According to DFT (r2SCAN), ZnRuO4 in P2/c has a volume of 10.6 Å³/atom.

According to diffusion Monte Carlo on cohesion (with LDA's fixed nodes), monoclinic Ca2As3 in P2/c has a cohesive energy by diffusion Monte Carlo of 3.42 eV per atom.

At the DFT (r2SCAN) level, orthorhombic CuPS in Pbcn (remark: the crystal is unstable) shows an energy to give off solid S of 0.45 eV per S atom.

According to r2SCAN+U, BaMn2Fe4O11 in Cc has a magnetic moment of 0.33 μB/atom.

According to derived from the RPA on the volume (on r2SCAN's orbitals), tetragonal Zn2SiTe4 in I-4 has a density by the RPA of 5.41 g/cm³.

According to PBEsol+DMFT at 600 K, cubic VSrO3 in Pm-3m has a magnetic ions' share of the states at the poorer edge of the gap by DMFT, taken as 0 if there is no gap or a wide band sets it of 0.00 %.

According to PBEsol+DMFT at 600 K with a fixed double counting, paramagnetic, Fe3Ir13 in Amm2 has a paramagnet's gap by DMFT of 0.0 eV, a mass enhancement by DMFT of 2.08, an electronic heat capacity coefficient γ by DMFT, per formula unit of 90.3 mJ/(mol K²), a largest instantaneous local moment along one axis by DMFT of 2.43 μB and a lasting local moment by DMFT of 1.75 μB.

At the r2SCAN+rVV10 level, monoclinic HgMg2Te3 in Cc shows a bulk modulus of 40 GPa.

At the DFT (r2SCAN) level, rhombohedral Zr4C3N in R-3m shows a bulk modulus of 237 GPa.

At the DFT (r2SCAN) level, Mg3Rh5B2 in P4/mbm shows an energy to give off solid Mg of 1.36 eV per Mg atom and a mass that the first step gives off as Mg of 6.7 %.

According to DFT (r2SCAN), paratellurite (tellurium dioxide) has a formation energy of -1.06 eV/atom. When it is measured, the formation enthalpy is -78 kcal/mol (298 K).

According to diffusion Monte Carlo on cohesion (with LDA's fixed nodes), CsCl-type strontia has a cohesive energy by diffusion Monte Carlo of 4.79 eV per atom. Experimentally, SrO (Fm-3m) has a cohesive energy of 5.19 eV per atom.

According to PBEsol+DMFT at 600 K with a fixed double counting, paramagnetic, tetragonal MnLaB in P4/nmm (double counting: fixed, bands: pbesol, kelvin: 600) has a paramagnet's gap by DMFT of 0.0 eV, a mass enhancement by DMFT of 2.20, an electronic heat capacity coefficient γ by DMFT, per formula unit of 27.2 mJ/(mol K²), a paramagnet's largest lasting local moment along one axis by DMFT of 1.30 μB and a largest instantaneous local moment along one axis by DMFT of 2.34 μB.

At the DFT (r2SCAN) level, the (0001) surface of LiAsTeO6 in P312 shows a surface energy of 0.26 J/m2.

According to PBEsol+DMFT at 600 K with J = 0 eV and a fixed double counting, paramagnetic, CoPd8 in I4/mmm (j: 0.0, double counting: fixed, bands: pbesol, kelvin: 600) has a paramagnet's gap by DMFT of 0.0 eV, a mass enhancement by DMFT of 1.58, an electronic heat capacity coefficient γ by DMFT, per formula unit of 104.8 mJ/(mol K²), a paramagnet's largest lasting local moment along one axis by DMFT of 0.76 μB and a largest instantaneous local moment along one axis by DMFT of 1.35 μB.

At the DFT (r2SCAN) level, trigonal NiMoP8 in P-31c shows a mean voltage with Li down to 0.05 V of 0.93 V, a capacity for Li down to 0.05 V of 1598 mAh/g and a change of volume with Li down to 0.05 V of 235 %.

According to DFT (r2SCAN), orthorhombic NaUO3 (sodium uranate(V)) in Pnma has a shear modulus of 58 GPa and a Young's modulus of 144 GPa.

At the DFT (r2SCAN) level, the (113) surface plane of tetragonal CuZrSiAs in P4/nmm shows a surface energy of 1.52 J/m2.

At the DFT (r2SCAN) level, hexagonal Pd5Mn in P-62m shows a volume of 15.0 Å³/atom.

At the r2SCAN+rVV10 level, trigonal Sn2In3Au4Sb in P3m1 shows a volume of 23.4 Å³/atom.

According to PBEsol+DMFT at 600 K, paramagnetic, orthorhombic V2TiO4 in Cmmm (double counting: following, bands: pbesol, kelvin: 600) has a paramagnet's largest lasting local moment along one axis by DMFT of 2.89 μB and a largest instantaneous local moment along one axis by DMFT of 2.98 μB.

According to r2SCAN+rVV10, defect chalcopyrite manganese gallium selenide has a bulk modulus of 42 GPa. As measured, it has a bulk modulus of 44 GPa (low-pressure tetragonal phase, high-pressure X-ray diffraction).

According to DFT (r2SCAN), rhombohedral Y2AsS in R-3m has a formation energy of -2.08 eV/atom.

According to DFT (r2SCAN), the (101) surface plane of monoclinic CaTeO3 (calcium tellurite) in P21 has a surface energy of 0.38 J/m2.

At the r2SCAN+rVV10 level, orthorhombic Mg2BaSe3 in Immm shows a volume of 26.1 Å³/atom.

According to DFT (r2SCAN), the (101) surface plane of tetragonal SnTi5Sb2 in I4/mcm has a work function of 4.00 eV.

At the DFT (r2SCAN) level, orthorhombic BaSF in Cmce shows a magnetic moment of 0.00 μB/atom.

According to DFT (r2SCAN), the (111) surface plane of orthorhombic Pt5Mn3 in Cmmm has a surface energy of 2.04 J/m2.

At the r2SCAN+rVV10 level, cubic RuPS in P213 shows a density of 5.93 g/cm³, an energy above competing phases of 317 meV/atom, a cohesive energy of 4.92 eV/atom and a states at Fermi level of 0.87 per eV per atom. In the lab, RuPS (arsenopyrite type, P21/c) shows a density of 6.04 g/cm³ (298 K, X-ray density).

At the DFT (r2SCAN) level, cubic RuTcZr2 in Fm-3m shows a magnetic moment of 0.00 μB/atom.

At the DFT (r2SCAN) level, KSbO3-type Ir3Bi3O11 shows a density of 11.03 g/cm³, an energy above competing phases of -9 meV/atom, a cohesive energy of 4.60 eV/atom and a states at Fermi level of 0.20 per eV per atom.

At the DFT (r2SCAN) level, monoclinic MoCa2O5 in C2 shows a bulk modulus of 80 GPa.